DFT results

bismuth oxyselenide in I4/mmm, no. 139, +1.6% equibiaxial strain in (001) | MACE-MPA-0 (machine-learned potential) | mean atomic volume: 19.4 Å³ per atom [experimental value: unstrained Bi2O2Se (I4/mmm): volume = 18.49 Å³/atom (diffraction)]
demicheleite-(Cl) (bismuth thiochloride) | PET-MAD-S 1.6+D3(BJ) (machine-learned potential) | mean atomic volume: 25.8 Å³ per atom [experimental value: volume = 25.79 Å³/atom (diffraction)]
AlAsBiP in Pmm2, no. 25, pressure: 1 GPa | SevenNet-l3i5 (machine-learned potential) | mean atomic volume: 27.7 Å³ per atom
COTl2 in P3m1, no. 156 | SevenNet-l3i5 (machine-learned potential) | mean atomic volume: 18.9 Å³ per atom
ordered In0.125Ga0.875P0.125As0.875 in Cm, no. 8 | PBE+D4 | mean atomic volume: 23.3 Å³ per atom
Co3Cr3Ir2 in P-6m2, no. 187 | PET-MAD-S 1.6 (machine-learned potential) | mean atomic volume: 11.6 Å³ per atom
zinc-blende gallium monoarsenide in F-43m, no. 216 | PBEsol | mean atomic volume: 22.7 Å³ per atom [experimental value: volume = 22.59 Å³/atom (diffraction)]
cinnabar cadmium(II) telluride in P3_121, no. 152 | r2SCAN+rVV10 | mean atomic volume: 30.9 Å³ per atom [experimental value: CdTe (F-43m): volume = 34.01 Å³/atom (diffraction)]